{"compound": "Rb4WRe2O12 (rubidium tungsten rhenium oxide)", "space_group": "P-3", "method": "r2SCAN", "static relative permittivity": 6.3}
{"compound": "Ba2FeH6 (barium iron hydride)", "space_group": "Fm-3m", "method": "r2SCAN", "theoretical density [g/cc]": 4.62, "energy above the convex hull of competing phases [meV atom⁻¹]": -119, "E_coh [eV/atom]": 3.07}
{"compound": "ZrO(SO4)", "space_group": "C2/c", "method": "r2SCAN", "ΔHf [eV/atom]": -2.36}
{"compound": "KGa2I3Br4", "space_group": "P-1", "method": "the static χ⁽²⁾, static, by perturbation theory", "static SHG coefficient d for parallel polarizations in the optimal direction [pm/V]": 0.00, "static Kurtz–Perry coefficient dKP [pm/V]": 0.00}
{"compound": "NiRhH2", "space_group": "R-3m", "method": "r2SCAN", "maximum local magnetic moment [μB]": 0.08, "μ0M [T]": 0.06, "absolute spin polarisation at the Fermi level [%]": 17, "magnetic energy difference ΔE = E_other − EFM (lowest-energy other order) [meV per magnetic atom]": 0.0}
{"compound": "RaRh2Si2 (radium rhodium silicide)", "space_group": "I4/mmm", "method": "PBEsol", "resistivity of a square wire of width 8 nm at 300 K [μΩ-cm]": 26.8}
{"compound": "BaAlSiH", "space_group": "P3m1", "method": "r2SCAN", "V/N [A^3/atom]": 21.2}
{"compound": "LiTi2S4 (lithium titanium sulfide)", "space_group": "C2/m", "method": "isotropic Eliashberg theory in PBEsol", "superconducting Tc within the isotropic approximation to Eliashberg theory [K]": 0.3}
{"compound": "Sc2Hf3Ti7N12 (scandium hafnium titanium nitride)", "space_group": "P-3m1", "method": "r2SCAN, from the optical spectrum", "ħω_p (Drude) [eV]": 5.76}
{"compound": "PbSbO2Br", "space_group": "Cmcm", "method": "r2SCAN+rVV10", "computed band gap Eg [eV]": 2.26, "expt.": "PbSbO2Br (alloy, I4/mmm): band gap = 2.67 eV (UV/Vis diffuse reflectance)"}
{"compound": "α″-Fe8N", "system": "double counting: fixed, kelvin: 600", "method": "PBEsol+DMFT at 600 K with a fixed double counting", "magnetic-ion share of the DMFT DOS at the gap edge where that share is smaller (0 if gapless or if a wide band sets the gap) [%]": 0.0}
{"compound": "ZnGeSbP", "space_group": "Cc", "method": "r2SCAN+rVV10, averaged at 300 K", "direction-averaged hole mass [mₑ]": 0.27}
{"compound": "CsTa(PO4)2", "space_group": "R-3", "method": "r2SCAN", "computed smallest direct band-gap energy Eg,dir [eV]": 4.33}
{"compound": "Li2CdSe2", "space_group": "R3m", "method": "r2SCAN+rVV10", "computed band gap Eg [eV]": 1.96}
{"compound": "MgTa3H8 (magnesium tantalum hydride)", "space_group": "Pm-3m", "method": "r2SCAN", "highest Γ-point phonon frequency without LO–TO splitting [1/cm]": 1378, "frequency of the lowest-lying optical mode [1/cm]": 58, "vibrational frequency of hydrogen moving in phase with its own copies [1/cm]": 1217}
{"compound": "Zn2P2Se6", "space_group": "R-3", "method": "HSE06+D3", "V/N [A^3/atom]": 21.6}